Calculated properties

ZnO doped to 10^18 cm⁻³ with lithium, grown at 700 °C in 10^0 bar of hydrogen with the anion chemical potential a fraction 0.8 of the way from the anion-poor to the anion-rich limit, and subsequently annealed at 600 °C
functional: VASP (PBEsol with hybrid band edges)
remark: hydrogen from H2 or its compound with the anion, whichever gives it the lower chemical potential
acceptor depth: 0.400 eV

SrAl6 in #65
functional: DFT (PBEsol)
ΔHf: -0.09 eV per atom

KPdGe in #129
functional: r2SCAN+rVV10
net spin moment: 0.00 μ_B/atom

tin disulfide(001) in #137
functional: HSE06, with the vacuum from r2SCAN+rVV10
E_vac − E_VBM (HSE06): 6.77 eV
HSE06 electron affinity of the most stable surface: 4.68 eV
measured: SnS2 (2H polytype, hexagonal layered, P-3m1): ionisation energy 6.44 eV (single crystal, (001) face, 300 K, XPS valence band and secondary electron cut-off), electron affinity 4.16 eV (single crystal, (001) face, 300 K, IPES and XPS secondary electron cut-off)

Si(NHEt)4, 300 °C
functional: B3LYP-D3(BJ)
oxide-surface transition-state energy: 0.06 eV
ΔE of reaction on oxide: -0.79 eV

PbZnF4 in #88
functional: DFT (r2SCAN)
density ρ: 6.46 g cm⁻³
decomposition energy (negative if stable): 30 meV per atom
atomization energy per atom: 3.85 eV per atom

Ba3NiRh in #187
functional: r2SCAN+rVV10
ΔHf: -0.11 eV per atom

Cs2SnO2 in #14
functional: r2SCAN+rVV10
density ρ: 5.21 g cm⁻³
atomization energy per atom: 3.70 eV per atom